PBEsol run on CdHg4Te5 [I-4] (remark: without LO-TO splitting) finished: top zone-centre optical mode = 148 1/cm; vs expt.: Hg0.8Cd0.2Te (alloy, F-43m): highest zone-centre phonon = 154.2 cm⁻¹ (film, 30 K, far-infrared reflectivity)